DFT results

CaNiAsN [P4/nmm] by r²SCAN => unit cell dimension a 3.691 Å, c 8.664 Å, calculated density 5.282 g/cc, mean nearest-neighbour distance 2.062 Å, shortest interatomic distance 1.803 Å
Cr$_{2}$Pt$_{6}$B, (111) slab, thickness: approx. 14 Å, indexing: ordered cell, substitution: Mo for outermost Cr by HSE12 => net magnetic moment μ 0.72 Bohr magnetons per atom
SnZnS$_{2}$ [P6$_{3}$mc], O$_{S}$ (4-fold site), with 25% oxygen by GLLB-SC => theoretical largest energy gap near the Fermi level 1.654 eV, theoretical occupied-unoccupied gap 1.654 eV
AlVO$_{4}$ [C2/m] by r²SCAN => formation energy from the elements -2.89 eV/atom
Ba$_{3}$Pd$_{3}$Cu, (001) slab, ~15 Å thick, indexed on the ordered crystal's axes by LDA => workfunction 2.78 eV
B$_{3}$AlNP$_{3}$ [Amm2] by GGA-PBEsol => bulk modulus 163 GPa
K2AgSb [Cmcm] by SevenNet-l3i5 (machine-learned potential) => atomic volume 35.3 Å^3/atom [measured: K2AgSb (C2221): volume = 33.97 Å³/atom (diffraction)]
YbAuSb [P6$_{3}$mc], (10$\bar{1}$0) surface, 16.1-Å-thick slab by r²SCAN+D4+SOC (remark: doubtful: it includes the strain energy of another functional's geometry) => E$_{surf}$ 1.06 J/m^2